First-principles data

Formula  Space group  System  Theory  Remark  Volume [Å³ per atom]  experiment
SnZnS2  R-3m  -  rev-vdW-DF2  -  24.9  -
LaTi2RuO6  Cm  -  SevenNet-l3i5 (machine-learned potential)  doubtful  12.1  -
Hf3VO8  Amm2  -  DFT (PBE)  -  10.9  -
MnFePtNi9  Amm2  -  PET-OMat-S (machine-learned potential)  -  11.5  -
silicon(IV) oxide  Pna21  -0.8% uniaxial deformation along [001]  DFT (PBEsol)  -  14.9  unstrained SiO2 (P3121): volume = 12.58 Å³/atom (diffraction)
In3Al3P2Sb4  P3m1  -  DFT (PBEsol)  -  28.7  -
W4Se3Te5  P3m1  +0.8% biaxial strain in the (0001) plane  rev-vdW-DF2  -  23.8  -
NdNi3C  Pm-3m  at 4.5 GPa  DFT (PBEsol)  -  12.2  -
Li3Ag3Cl5Br  P3m1  -  DFT (PBEsol)  -  18.8  -
YIn2GaN4  Cm  -  DFT (PBE)  -  15.5  -
Pb2BiTaO6  P4/mmm  -  MACE-MPA-0 (machine-learned potential)  -  15.6  -
CoNi4Al7  P2/m  at a pressure of 4 GPa  DFT (PBEsol)  -  14.0  -